Calculated properties

GaZnPt (space group P4₂/mmc)
functional: r2SCAN
atomic volume: 17 Å^3/atom

IrRuFe (space group P2/m)
functional: r2SCAN
density ρ: 14.41 g/cm3
cohesion energy: 6.10 eV atom⁻¹
total DOS at the Fermi energy: 0.63 per eV per atom

aluminium nitride (space group Fm3̄m)
functional: r2SCAN
atomic volume: 8 Å^3/atom
lab value: AlN (P63mc): volume = 10.43 Å³/atom (diffraction)

TaUKO₆ (space group P4/nmm)
functional: r2SCAN
atomic volume: 15 Å^3/atom

Zr₂MgN₂Cl₄ (space group P3̄m1)
functional: G₀W₀@r2SCAN, before the exciton
one-shot GW bandgap before subtracting the exciton binding energy: 3.26 eV

Y₄Gd₂O₉ (space group C2/m)
functional: PBE
heat of formation: -3.5 eV atom⁻¹

sodium orthophosphate (space group I4̄2d), metal: Na, start: crystal
functional: r2SCAN
reduction potential vs. Na: 0.00 V
specific capacity for the first step of reduction by sodium: 0 mAh/g
Na capacity of the first oxidation step: 163 mAh/g

Th₂Na₃CsF₁₂ (space group R3)
functional: r2SCAN
heat of formation: -3.8 eV atom⁻¹